{"compound": "NbV5", "space_group": "P-3m1", "system": "-2% uniaxial strain along [0001]", "method": "GGA-PBEsol", "mean atomic volume [Å³/atom]": 13.7}
{"compound": "TaNb₃N₄", "space_group": "C2/m", "method": "PET-OMat-S (machine-learned potential)", "mean atomic volume [Å³/atom]": 10.9}
{"compound": "Cs₆OSe₂", "space_group": "P-3m1", "method": "PET-OMAD-S (machine-learned potential)", "mean atomic volume [Å³/atom]": 36.4}
{"compound": "CdHgZn4Te6", "space_group": "P3m1", "method": "r²SCAN", "mean atomic volume [Å³/atom]": 30.8}
{"compound": "Ba₂RuPbS₆", "space_group": "P4/mmm", "system": "under 4 GPa pressure", "method": "r²SCAN", "mean atomic volume [Å³/atom]": 23.8}
{"compound": "CdSnSSe", "space_group": "Pmm2", "system": "under 4 GPa pressure", "method": "r²SCAN+rVV10", "mean atomic volume [Å³/atom]": 22.1}
{"compound": "Pb₃ZnSnS₅", "space_group": "R3m", "method": "AM05", "mean atomic volume [Å³/atom]": 23.7}
{"compound": "Fe₂CoPd₈", "space_group": "C2/m", "method": "GGA-PBEsol", "mean atomic volume [Å³/atom]": 13.8}
{"compound": "ZrTi₇Au₂Ag₂", "space_group": "I4mm", "method": "GGA-PBEsol", "mean atomic volume [Å³/atom]": 17.1}
{"compound": "KTaO3", "space_group": "Pm-3m", "lab value": "volume = 12.69 Å³/atom (298 K, diffraction)", "method": "GGA-PBEsol", "mean atomic volume [Å³/atom]": 12.7}
{"compound": "W2FePt9", "space_group": "P4/mmm", "method": "EAM (force field)", "mean atomic volume [Å³/atom]": 15.2}
{"compound": "Cd2HgSe3", "space_group": "Imm2", "method": "vdW-DF", "mean atomic volume [Å³/atom]": 31.1}
{"compound": "Al₇P₂BiSb₄", "space_group": "R3m", "method": "GGA-PBEsol", "mean atomic volume [Å³/atom]": 27.0}
{"compound": "Mg2SeTe", "space_group": "Pmc21", "system": "Pm order with 67% unlike pairs", "method": "r²SCAN", "mean atomic volume [Å³/atom]": 29.8}
{"compound": "TaNb3B4", "space_group": "Pm-3m", "method": "PET-MAD-S 1.6 (machine-learned potential)", "mean atomic volume [Å³/atom]": 12.3}
{"compound": "silver gallium telluride", "space_group": "P-4m2", "lab value": "AgGaTe2 (I-42d): volume = 29.51 Å³/atom (diffraction)", "method": "r²SCAN", "mean atomic volume [Å³/atom]": 30.7}